DFT results

- Y4Os3Ga5 (P-1): DFT-r2SCAN formation energy per atom -0.53 eV atom⁻¹
- Li4Ge7O16 (P2/m, no. 10): DFT-r2SCAN formation energy per atom -1.90 eV atom⁻¹
- BiCu3O2(SeO3)2Cl francisite: r²SCAN+rVV10 formation energy per atom -0.97 eV atom⁻¹
- Ca3CdCr8O16 (Pm): r²SCAN+U formation energy per atom -2.55 eV atom⁻¹
- TlFe2CrO6 (R3): r²SCAN+U formation energy per atom -1.62 eV atom⁻¹
- BaCd2P2 (Pnnm, no. 58): DFT-PBE formation energy per atom -0.51 eV atom⁻¹
- HfSi3C4 (R3m, no. 160): DFT-PBE formation energy per atom -0.11 eV atom⁻¹
- Mg2NbNiB4 (R-3m, no. 166): DFT-r2SCAN formation energy per atom -0.32 eV atom⁻¹
- KZnAs (P-6m2, no. 187): DFT-r2SCAN formation energy per atom -0.60 eV atom⁻¹
- AgF2 (Cmce, no. 64): r²SCAN+rVV10 formation energy per atom -1.34 eV atom⁻¹ [experiment: AgF2 (Pbca): formation enthalpy = -365.44 kJ/mol, or -1.2625 eV/atom]
- AgO (P6_3/mmc, no. 194): DFT-PBE formation energy per atom 0.37 eV atom⁻¹ [experiment: AgO (P21/c): formation enthalpy = -12 kJ/mol (at 298 K)]
- ReBe22 (Fd-3m, no. 227): DFT-r2SCAN formation energy per atom -0.07 eV atom⁻¹